LaBi2O4Cl (P4/mmm), neutral O interstitial, 32-atom cell / r²SCAN / largest displacement magnitude among host-lattice atoms 0.193 Å
Cd2Hg2SeTe3 (R3m), Sb substituting for Hg (next to 4 Te), 1 in 8 / r2SCAN+D4 (remark: doubtful: it includes the strain energy of another functional's geometry) / energy of substitution 1.51 eV
Ga3PAsSb (P3m1), (11-20) surface, 8.0 Å slab / GGA-PBE / CBM depth below vacuum 3.90 eV
ordered GaTe0.5Se0.5, neutral V_{Ga} (next to 1 Ga and 3 Te) in a sheet, supercell of 36 atoms / GGA-PBE (remark: doubtful) / work function φ 4.78 eV
GaVC2 (P63mc) / HSE / calculated direct gap Eg,dir 1.673 eV
PbZnS2 (P6_3mc), Bi_{Pb}, 1 out of 8 / GGA-PBEsol (remark: doubtful: it includes the strain energy of another functional's geometry) / energy of substitution 0.96 eV
cubic BAs (F-43m), (110) surface, 10.2 Å slab / HSE / calculated energy band gap 1.19 eV; vs experiment: BAs (cubic, F-43m): band gap 2.1 eV (single crystal, (110) face, approximate, interior of cleaved surface, p-type, possible tip-induced band bending, scanning tunnelling spectroscopy)
BaSrCuO3 (Imm2) / GGA-PBE / density of states within about 0.2 eV of the Fermi energy 0.114 states/eV per atom
HfMoN2 (P-6m2), (11-20) surface, 8.9 Å slab / GGA-PBEsol / ⟨dNN⟩ 2.096 Å / film thickness t from the outermost nuclear positions 7.535 Å / shortest nearest-neighbor distance 2.025 Å
HfPdSi (Pnma), (001) surface, 15.2 Å slab / GGA-PBE / work function φ 3.84 eV
2H-SnS2, free-standing 2D crystal, 2L / r2SCAN+D3(BJ) / IP 7.03 eV; vs experiment: SnS2 (P-3m1): ionisation energy 6.44 eV (single crystal, 300 K, slight surface contamination, possible band bending, XPS)
BiAs2SbSe3Te3, free-standing 2D crystal / revPBE / calculated energy band gap 0.68 eV
ordered Mg0.5Cd0.5 (Pmma) / DFT-LDA / calculated energy band gap 0.00 eV
Na4ZrCO6 (C2), (100) surface, 9.3 Å slab / GGA-PBE / IP 4.35 eV
In2Al2GaAs5 (C2) / PET-MAD-S 1.6 (machine-learned potential) / polycrystalline shear modulus in the Voigt-Reuss-Hill approximation 33.87 GPa / Young's modulus (Voigt–Reuss–Hill average) 86.07 GPa / highest phonon frequency at q = 0 for the cell used in the calculation 344.6 cm^-1 / formation energy referenced to the C2 phases of In2Ga3As5 and In2Al3As5 0.772 meV/atom
WMoSi4 (P21/m), (010) surface, 4.6 Å film / PET-OMat-S (machine-learned potential) / surface energy per unit area 2.03 J m-2
monoclinic InSe (C2/m), free-standing 2D crystal, 1L / PBE+D3(BJ) / CBM depth below vacuum 3.68 eV; vs experiment: InSe (layered, R3m): electron affinity 4.45 eV (few layers)
Ag3La (Fm-3m) / r²SCAN / single-crystal elastic constant C11 73.42 GPa / single-crystal elastic constant C12 66.35 GPa / single-crystal elastic constant C44 -7.15 GPa
LaRhSi3 (I4mm), (100) surface, 6.4 Å film / GGA-PBEsol / ⟨dNN⟩ 2.511 Å / film thickness t from the outermost nuclear positions 4.354 Å / shortest nearest-neighbor distance 2.298 Å
Sc2TiN3 (Immm) / BLYP (remark: doubtful: it includes the strain energy of another functional's geometry) / formation energy referenced to the Fm-3m phases of TiN and ScN 2.538 meV/atom
TiBi2AlO6 (R-3), (11-20) surface, 5.5 Å film / GGA-PBEsol / CBM depth below vacuum 3.50 eV
Ga2AlP2As (P3m1), Si_{As}, 1 out of 4 / r²SCAN / energy of substitution 1.83 eV
S (Pm-3m), (11-20) surface, 8.9 Å slab / PBEsol+D3(BJ) (remark: doubtful: it includes the strain energy of another functional's geometry) / surface energy per unit area 0.70 J m-2
Sc4AlRu3 (Im-3m) / GGA-PBE / aggregate shear-wave velocity VS 3.036 km/s / Debye temperature derived from elastic moduli 391.4 K